DFT results

PET-OMat-S (machine-learned potential) run on MgLaCu₂P₂ (space group P3̄m1) (remark: without LO-TO splitting) finished: highest phonon wavenumber at q = 0 (without LO–TO splitting) = 309 cm⁻¹
r2SCAN+SOC run on Hf₂GaBi₃ (space group P4̄m2), -4.5% biaxial strain parallel to (001) finished: electronic density of states near the Fermi level (within about 0.2 eV) = 0.271 states/eV per atom, E(ε) − E(0) = 63.02 meV/atom, mean in-plane stress (negative in compression) = -10.08 GPa
SevenNet-l3i5 (machine-learned potential) run on SrPdMg (space group P6̄m2) finished: mean atomic volume = 27.4 Å³/atom
DFT (r2SCAN) run on LaCoAs (space group I41md) finished: magnetic moment per atom = 0.34 μ_B/atom
HSE06+D3 run on ZrTi₂S₃H₃Br₃ (space group Cm) finished: crystallographic density D_x = 4.433 g/cm³, avg. NN distance r_NN = 2.216 Å, unit-cell parameter a = 5.861 Å, cell length b = 10.15 Å, lattice parameter c = 6.902 Å, β (conventional cell) = 106.4 degrees
rev-vdW-DF2 run on YSc₂InP (space group P4/mmm) finished: mean atomic volume = 24.8 Å³/atom
DFT (PBEsol) run on delta-AuSn (space group P6₃/mmc) finished: mean atomic volume = 22.5 Å³/atom [experimental value: volume 22.35 Å³/atom (diffraction)]
hybrid DFT (HSE06) run on Zr₄AuZn₃ (space group P4/mmm) (remark: doubtful: it includes the strain energy of another functional's geometry) finished: enthalpy of formation = -0.32 eV per atom
hybrid DFT (HSE06) run on Zr₆CN₅ (space group P4/mmm) finished: electronic density of states near the Fermi level (within about 0.4 eV) = 0.254 states/eV per atom
DFT (r2SCAN) run on 3C-SiC (space group F4̄3m) finished: mean atomic volume = 10.3 Å³/atom [experimental value: volume 10.35 Å³/atom (diffraction)]
DFT (r2SCAN) run on Hf2ZrCN2 (space group I4/mmm) finished: ρλ along the c-axis = 21.83 10⁻¹⁶ Ω m²
PBEsol+DMFT run on Co2Pd5Pt (space group I4/mmm) finished: max. long-lived d moment (PM state) = 1.884 μB, maximum short-time (τ = 0) d-shell moment = 1.995 μB
rigid-ion Morse (force field) run on MgSi₂O₅ (space group Cmcm) (remark: doubtful: it relaxed to a cell whose proportions differ from the given one's by over 8%) finished: frequency of the lowest Γ-point optical mode (negative values denote imaginary frequencies) = -43.68 cm⁻¹
hybrid DFT (HSE06) run on K4H2ClBr (space group P2/m), +1.5% biaxial strain in the (001) plane finished: frequency of the lowest Γ-point optical mode (negative values denote imaginary frequencies) = 53.59 cm⁻¹
DFT (LDA) run on Heusler MnPd₂In, +0.75% biaxial strain parallel to (001) finished: magnetic moment per atom = 0.99 μ_B/atom
DSH run on CsRbLi₃Br₅ (space group Cm) finished: computed E_gap = 7.30 eV
PET-OMat-S (machine-learned potential) run on CuScSe₂ (space group P4/mmm) finished: K_0 = 77 GPa
DFT (PBEsol) run on NbCo₂Zn (space group Fm3̄m), +2.4% biaxial strain parallel to (001) finished: frequency of the lowest Γ-point optical mode (negative values denote imaginary frequencies) = 188.8 cm⁻¹
r2SCAN+rVV10 run on RbNiBiF₆ (space group P3) (remark: doubtful: it relaxed to a cell whose proportions differ from the given one's by over 8%) finished: largest on-site spin moment = 1.744 μB
DFT (r2SCAN) run on Sn₄PbTe₅ (space group I4) finished: mean atomic volume = 32.8 Å³/atom
HSE06+BSE run on Cd₂Si₃GeO₁₀ (space group P1̄) finished: refractive index n at 589 nm with electron-hole interaction = 1.927
DFT (r2SCAN) run on K₂MnCl₄Br₂ (space group I4/mmm) finished: mean atomic volume = 27.1 Å³/atom
DFT (r2SCAN) run on Pt₅Ag (space group Cmmm) (remark: without LO-TO splitting) finished: highest phonon wavenumber at q = 0 (without LO–TO splitting) = 195 cm⁻¹
DFT (r2SCAN) run on Sn₆S₅Se (space group C2/m), in the unit cell of Pb₆S₅Se finished: frequency of the lowest Γ-point optical mode (negative values denote imaginary frequencies) = -106.9 cm⁻¹
rVV10 run on Sn₂MoS₃Te₃ (space group P3m1) finished: mean atomic volume = 26.1 Å³/atom
hybrid DFT (HSE06) run on TiN, -2% biaxial strain parallel to (111) finished: electronic density of states near the Fermi level (within about 0.2 eV) = 0.311 states/eV per atom, mean Fermi speed = 9.370 10⁵ m/s, E(ε) − E(0) = 15.40 meV/atom, mean in-plane stress (negative in compression) = -13.52 GPa
DFT (r2SCAN) run on Ti6C (space group P-31m) (remark: without LO-TO splitting) finished: highest phonon wavenumber at q = 0 (without LO–TO splitting) = 596 cm⁻¹
DFT (r2SCAN) run on ZrPtGa (space group P6₃/mmc) finished: electronic density of states near the Fermi level (within about 0.2 eV) = 0.518 states/eV per atom
HISS run on HfV₂S₄Se₂ (space group P3̄m1) finished: largest on-site spin moment = 1.731 μB
r2SCAN+rVV10 run on Al6Si5 (space group R-3c) finished: conduction-band effective mass = 0.24 m0
MACE-MPA-0 (machine-learned potential) run on Cd₄ZnO₅ (space group I4) finished: elastic stiffness coefficient c44 = 46.87 GPa, ν_H = 0.342, v_L (polycrystal) = 4.825 km/s, transverse acoustic velocity v_T in polycrystalline form = 2.367 km/s, Debye temperature from elastic wave velocities = 337.2 K
hybrid DFT (HSE06) run on Ge₅Si (space group I4̄m2) finished: computed direct band gap = 1.110 eV